Within GGA-PBE, ZrTi₂N₃(001) (Immm) (18.6 Å thick film) is found to have an E_vac − E_F of 3.35 eV. Within LDA, NiAs-type SnCu(10-10) (7.1 Å thick film) is found to have an E_vac − E_F of 4.43 eV. Within rev-vdW-DF2, N-site C (CN) in boron nitride (Fmm2) (1 out of 12) is found to have a lattice parameter a of 2.529 Å, a lattice parameter b of 6.511 Å, a lattice parameter c of 4.374 Å, an average bond length at the dopant site (3 nearest neighbors) of 1.514 Å and a volume change per atom of 0.644 %. Within GGA-PBEsol, Zr₃C₂N(10-10) (P6₃22) (14.6 Å thick film) is found to have a surface energy per unit area of 2.96 J/m^2. Within GGA-PBE, Hf-site Ta (TaHf) (site 1 of 2) in ordered Hf₀.₇₅Zr₀.₂₅O₂ (P-4m2) (doped with 16.7% tantalum) is found to have a total magnetic moment per cell of 0.998 Bohr magnetons and a largest atomic spin magnetic moment of 0.670 Bohr magnetons. Within LDA, a 2D form of beta-gallium monosulfide (1-layer-thick film) is found to have a theoretical band gap of 2.42 eV. In the lab, GaS (hexagonal layered, P63/mmc) shows an optical gap of 3.02 eV (few layers, film, 2 layers, UV-visible absorption spectroscopy). Within GGA-PBEsol, Na₂MnCl₄(010) (Pbam) (5.9 Å thick film) is found to have a mean nearest-neighbour distance of 2.523 Å, a vertical distance between the film's topmost and bottommost nuclei of 4.357 Å and a smallest interatomic separation of 2.420 Å. Within SevenNet-0 (machine-learned potential), thortveitite-type cadmium diarsenate(110) (5.5 Å thick film) (remark: doubtful: the cell's symmetry or starting geometry may have kept it from a lower structure) is found to have a surface energy per unit area of 0.47 J/m^2. Within PET-OMAD-S (machine-learned potential), a neutral C monovacancy (VC) in BeTiCTe (R3m) (28-atom cell, chemical potentials of the pure elements) is found to have a formation energy E_f of -2.33 eV. Within GGA-PBEsol, Al substituting for Hg in zinc-blende HgSe (F-43m) (3.7% Al) is found to have a lattice parameter a of 6.128 Å, an average bond length at the dopant site (4 nearest neighbors) of 2.447 Å and a volume change per atom of -0.282 %. A sheet of ScNbS4 (P2/m) (1 layer) was studied in PBE+D3(BJ), where its mean nearest-neighbour distance equals 2.463 Å, its out-of-plane distance between the outermost atoms equals 2.916 Å, its lattice parameter a equals 3.497 Å and its lattice parameter b equals 6.142 Å. A 2D form of SnGeBi₄Te₈ (P-1) (1-layer-thick film) was studied in rVV10, where its E_form equals -0.16 eV per atom. Cu2CdSnO4 (C2/m) was studied in vdW-DF-cx, where its E_form equals -1.06 eV per atom. A 2D form of tungsten(IV) sulfide (P6₃/mmc) (layer count 2) was studied in rev-vdW-DF2, where its harmonic mean of the directional hole effective masses equals 0.877 mₑ. A (010)-oriented film of ordered Ni₂Ge₀.₅Si₀.₅ (film thickness ~10 Å, plane indexed on the ordered lattice, Sn replacing the outermost Ge atoms) was studied in GGA-PBE, where its near-Fermi-level density of states (DOS, window half-width ≈ 0.2 eV) equals 0.628 states/eV per atom. Mn substituting for Bi (site 1 of 3) in a sheet of Bi3SbTe6 (1 in 6) was studied in GGA-PBE, where its substitution energy E_sub equals 0.66 eV.